DFT results

When the (001) surface of B1 MgSe (thickness t = 8.2 Å) is calculated with HSE06@PBE, the electron affinity is 3.17 eV.

We ran r2SCAN meta-GGA on YP [Fm-3m, no. 225] and found that its density of electronic states g(E) within roughly 0.2 eV on either side of the Fermi level is 0.075 states/eV per atom.

We ran r2SCANh on the (110) surface of ordered Mg<sub>0.75</sub>Zn<sub>0.25</sub>O [P4/mmm, no. 123] (thickness t = 10.6 Å) and found that its computed E<sub>g</sub>^dir is 4.399 eV.

We ran GGA-PBE on the (111) surface of vacancy-ordered double perovskite Cs<sub>2</sub>TeCl<sub>6</sub> (thickness t = 6.2 Å) and found that its electron affinity is 3.28 eV.

When the (100) surface of ordered NiGe<sub>0.5</sub>Si<sub>0.5</sub> [Pmn2<sub>1</sub>, no. 31] (thickness t = 6.8 Å) is calculated with GGA-PBE, the electron work function is 4.60 eV.

We ran DFT-LDA on the (100) surface of Sn<sub>2</sub>CGe [Pmn2<sub>1</sub>, no. 31] (thickness t = 7.8 Å) (remark: doubtful: it includes the strain energy of another functional's geometry) and found that its E<sub>surf</sub> is 0.99 J m-2.

When the (001) surface of C49 HfSi<sub>2</sub> (thickness t = 3.6 Å) is calculated with PET-OMAD-S (machine-learned potential), the E<sub>surf</sub> is 1.78 J m-2.

We ran PET-OMat-S+D3(BJ) (machine-learned potential) on AlGaTeSe [P3m1, no. 156] and found that its modulus of rigidity (Hill average) is 16.75 GPa, its modulus of elasticity (Hill average) is 41.81 GPa, its highest Γ-point phonon frequency of the simulation cell is 398.4 cm-1 and its alloy formation enthalpy from the P-6m2 parent compounds Ga<sub>2</sub>TeSe and Al<sub>2</sub>TeSe is -10.49 meV atom⁻¹.

When the (11-20) surface of wurtzite CdS [P63mc] (6.2 Å film) is calculated with GGA-PBEsol, the electron affinity is 4.05 eV. In the lab, CdS (P63mc) shows an electron affinity of 4.5 eV (approximate value).

When LaCuOTe [P4/nmm, no. 129] is calculated with r2SCAN meta-GGA, the computed maximum bandgap in the neighbourhood of the Fermi energy is 1.511 eV and the computed occupied-unoccupied gap is 1.511 eV. Experimentally, LaCuOTe (P4/nmm) has a band gap of 2.29 eV (powder, 293 K, diffuse reflectance).

When Te5Se3 [Pm-3m] is calculated with PET-OMAD-S (machine-learned potential), the modulus of rigidity (Hill average) is 15.29 GPa, the modulus of elasticity (Hill average) is 42.76 GPa, the C<sub>11</sub> is 122.2 GPa, the C<sub>12</sub> is 43.71 GPa, the C<sub>44</sub> is 7.14 GPa and the highest Γ-point phonon frequency of the simulation cell is 172.0 cm-1.

We ran rigid-ion Morse (force field) on Ba<sub>2</sub>ZrTiO<sub>6</sub> [Fm-3m, no. 225] and found that its mean atomic volume is 13.7 Å^3/atom.

We ran HSE06@PBE on the (11-20) surface of ordered Al<sub>0.5</sub>Ga<sub>0.5</sub>N [P3m1, no. 156] (thickness t = 6.3 Å) and found that its valence band maximum below the vacuum level is 6.73 eV.

When a two-dimensional crystal of Hf<sub>2</sub>TiS<sub>6</sub> [C2/m, no. 12] (1 ML) is calculated with r2SCAN meta-GGA, the valence band maximum below the vacuum level is 6.44 eV.

We ran GGA-PBE on Sr<sub>2</sub>HfTiO<sub>6</sub> [I4/m, no. 87] (remark: without LO-TO splitting) and found that its highest-frequency Γ mode without LO–TO splitting is 796 cm-1.

We ran DFT-LDA on PtGe<sub>2</sub> [Pnnm, no. 58] and found that its density of electronic states g(E) within roughly 0.4 eV on either side of the Fermi level is 0.390 states/eV per atom.

When the (100) surface of NiCuAl<sub>2</sub> [Imm2, no. 44] (thickness t = 4.1 Å) is calculated with GGA-PBE, the electron work function is 4.59 eV.

When Ge<sub>3</sub>SnSi<sub>2</sub>N<sub>8</sub> [Pm, no. 6] is calculated with GGA-PBEsol (remark: doubtful), the direction-averaged hole mass m<sub>h</sub> (harmonic mean) is 1.775 m0.

We ran GGA-PBE on InAlO3 [R3c] and found that its compression modulus is 167 GPa.

We ran GGA-PBEsol on NaLiCdSiO<sub>4</sub> [Pmm2, no. 25] and found that its formation energy from the elements is -1.82 eV/atom.

We ran GGA-PBEsol on a (0001) slab of Au<sub>2</sub>InGa<sub>2</sub> (approximately 13 Å thick, indexed in the ordered unit cell, with Ge on the outermost Ga sites) and found that its density of electronic states g(E) within roughly 0.2 eV on either side of the Fermi level is 0.447 states/eV per atom.

When the (11-20) surface of MgGeN<sub>2</sub> [P3m1, no. 156] (thickness t = 9.6 Å) is calculated with r2SCAN meta-GGA, the computed E<sub>g</sub>^dir is 1.141 eV. In experiments on MgGeN2 (Pna21), the band gap is 4.28 eV (film, optical transmittance).

When the (010) surface of HfTiS4 [Pc] (12.4 Å film) is calculated with r2SCAN meta-GGA (remark: doubtful: it includes the strain energy of another functional's geometry), the E<sub>surf</sub> is 0.86 J m-2.

We ran GGA-PBEsol on Nb<sub>5</sub>Te<sub>2</sub>S<sub>2</sub> [C2/m, no. 12] and found that its formation energy from the elements is -0.73 eV/atom.